[LDA] SnMgO₂ (#11): energy of formation = -2.08 eV per atom
[PBE] CaCdCoAs₂ (#119): energy of formation = -0.27 eV per atom
[PW91] ordered In₀.₅Al₀.₅Sb (#38) (remark: doubtful: it relaxed to a cell whose proportions differ from the given one's by over 8%): energy of formation = 0.04 eV per atom
[MACE-MPA-0 (machine-learned potential)] BaCa2PbS (P4/mmm): energy of formation = -1.01 eV per atom
[r2SCAN] ScI₂ (#225): energy of formation = -1.03 eV per atom
[MACE-MPA-0 (machine-learned potential)] Ta₂CrN₃ (#189): energy of formation = -0.76 eV per atom
[r²SCAN+rVV10] ZnSO₄ (#216): energy of formation = -1.49 eV per atom [observed: ZnSO4 (orthorhombic, Pnma): formation enthalpy -982.8 kJ/mol (298 K)]
[PET-OMat-S (machine-learned potential)] CuPbAlAs2 (Pmmm): energy of formation = 0.18 eV per atom
[vdW-DF-cx] Pb2HfNbO6 (P4mm) (remark: doubtful: it includes the strain energy of another functional's geometry): energy of formation = -2.54 eV per atom
[SevenNet-0 (machine-learned potential)] InGaSe₃ (#194): energy of formation = -0.42 eV per atom
[PBE] TlNaPb₂I₆ (#123): energy of formation = -0.73 eV per atom
[revPBE] LaScO3 (P3m1) (remark: doubtful: it includes the strain energy of another functional's geometry): energy of formation = -3.13 eV per atom
[r2SCAN] SiC (#194) (remark: doubtful: it includes the strain energy of another functional's geometry): energy of formation = 0.50 eV per atom [observed: SiC (phase not stated): formation enthalpy -15 kcal/mol (298 K)]
[SevenNet-l3i5+D3(BJ) (machine-learned potential)] alarsite (AlAsO₄): energy of formation = -1.99 eV per atom [observed: formation enthalpy -1431.1 kJ/mol (298.15 K)]
[r2SCAN] TaNb₃As₂Bi₂ (#25): energy of formation = -0.15 eV per atom
[PBE] AgNi₂Sn (#225): energy of formation = -0.06 eV per atom
[r2SCAN] ordered SnS₀.₇₅Te₁.₂₅ (#6) (remark: doubtful: it includes the strain energy of another functional's geometry): energy of formation = -0.22 eV per atom
[PBEsol] Ga₃Zn (#221): energy of formation = 0.04 eV per atom
[LDA] SnS (F-43m): energy of formation = -0.22 eV per atom [observed: SnS (Pnma): formation enthalpy -100 kJ/mol, or -0.518 eV/atom (298 K)]
[PBE] CoRu₂Ni (#8) (remark: doubtful: it includes the strain energy of another functional's geometry): energy of formation = 0.14 eV per atom
[r2SCAN] Li₂Si₂O₅ (#37) (remark: doubtful: it includes the strain energy of another functional's geometry): energy of formation = -2.88 eV per atom [observed: formation enthalpy -2560 kJ/mol (powder, 298.15 K, hydrofluoric acid solution calorimetry)]
[SevenNet-l3i5 (machine-learned potential)] SnSi₅Ge₆ (#156): energy of formation = 0.05 eV per atom
[PBEsol] Al₆PAs₅ (#8): energy of formation = -0.46 eV per atom
[PBEsol] ScGaN2 (R-3m) (remark: doubtful: it includes the strain energy of another functional's geometry): energy of formation = -1.10 eV per atom